Simulation summary

We ran DFT (PBEsol) on rock-salt tin(II) telluride (Fm-3m, no. 225) (biaxial ε∥ = -1%, (110) plane) and found that its volume is 30.5 A^3/atom. In the lab, unstrained SnTe (Fm-3m) shows a volume of 31.55 Å³/atom (diffraction).

We ran DFT (PBEsol) on GeZrO3 (Amm2, no. 38) and found that its volume is 14.0 A^3/atom.

We ran DFT (r2SCAN) on ordered Ga0.5Al0.5As0.5P0.5 (Cm, no. 8) (+3% strain applied along the [100] axis) and found that its volume is 21.9 A^3/atom.

We ran GFN1-xTB (tight binding) on Ga4AlAs4Sb (Imm2) (-1.2% uniaxial strain along [001]) and found that its volume is 24.4 A^3/atom.

When ordered Hf0.25Zr0.75O2 (Cmmm, no. 65) is calculated with DFT (PBEsol), the volume is 12.6 A^3/atom.

When YZrTe2 (R-3m, no. 166) (under an applied pressure of 6 GPa) is calculated with CHGNet 0.3.0 (machine-learned potential), the volume is 24.7 A^3/atom.

We ran DFT (PBE) on KYZr2O6 (P4/mmm, no. 123) and found that its volume is 14.0 A^3/atom.

We ran DFT (PBEsol) on Na2TaSbO6 (Fm-3m, no. 225) (under an applied pressure of 12 GPa) and found that its volume is 11.5 A^3/atom.

When RbPbI2Br (Pmmm) (at 8 GPa) is calculated with PBE+D3(BJ), the volume is 33.3 A^3/atom.

When gold monobromide (P4_2/ncm, no. 138) (-4.5% strain applied along the [100] axis) is calculated with MACE-MPA-0+D3(BJ) (machine-learned potential), the volume is 27.2 A^3/atom. Measurements on unstrained AuBr (P42/ncm) find a volume of 28.02 Å³/atom (diffraction).

We ran DFT (PBE) on Fe2HfSi2 (Pbcm, no. 57) and found that its volume is 13.1 A^3/atom.

When ordered SrZr0.5Ti0.5O3 (P4/mmm, no. 123) is calculated with DFT (PBEsol), the volume is 12.9 A^3/atom.